First-principles data

## trisodium bismuthide in P-3c1, trigonal, (10-11) surface plane, 10.3 Å thick film
HSE06 results
calculated smallest valence-to-conduction band gap at the same k-point: 0.401 eV
experimental value: Na3Bi (6-layer polytype, P63/mmc): band gap 0.07 eV (film, 4 layers, 4.5 K, scanning tunnelling spectroscopy)

## Mg3BN3 in P63/m, (0001) surface, 11.2 Å film
r2SCAN+D4 results
specific surface energy: 0.91 J/m^2